DFT results

Compound  Symmetry  System  Functional  Volume per atom [Å³/atom]  measured
orthorhombic Ga₅P₂As₃  Imm2  uniaxially strained by -2% along [010]  PET-OMAD-S (machine-learned potential)  21.4  -
BaSrZr2O6  Amm2  +1.2% biaxial strain in the (001) plane  SevenNet-0 (machine-learned potential)  15.3  -
rhombohedral LiCuHBr  R3m  -  PET-MAD-S 1.6 (machine-learned potential)  16.7  -
trigonal LaAlO₃  P3m1  -  r2SCAN+rVV10  13.2  LaAlO3 (Pm-3m): volume 11.11 Å³/atom (diffraction)
B1 ScN  -  (001) plane strained biaxially by -1.5%  DFT-LDA  10.6  unstrained ScN (Fm-3m): volume 11.46 Å³/atom (diffraction)
cubic RhAl₃  Pm3̄m  -  GGA-PBEsol  14.3  -
rhombohedral ZnSiTe₃  R3c  -  WC  25.9  -
tetragonal Si₂GeSn  P4̄m2  (001) plane strained biaxially by +2.4%  GFN1-xTB (tight binding)  25.4  -
hexagonal Na3Sb  P63/mmc  -  r²SCAN  29.1  volume 29.48 Å³/atom (diffraction)
trigonal TiSiC₂  P3m1  (0001) plane strained biaxially by +3%  PET-OMat-S (machine-learned potential)  12.3  -
trigonal Al₂SeS  P3m1  -  PBE+D3(BJ)  22.9  -
3R-CaSi₂  -  -  PET-OMat-S (machine-learned potential)  22.6  CaSi2 (P-3m1): volume 22.25 Å³/atom (diffraction)
α-Zr  P63/mmc  at 4 GPa  PET-OMAD-S (machine-learned potential)  21.5  Zr (P63/mmc) at ambient pressure: volume 23.28 Å³/atom (diffraction)
rhombohedral PbCdTe₂  R3̄m  uniaxially strained by -2.4% along [0001]  r²SCAN  31.1  -
Ga3P2As  Cm  Imm2 order  MACE-MPA-0 (machine-learned potential)  21.7  -
ScGe2SbTe5  P3m1  at 4 GPa  DFT-LDA  26.0  -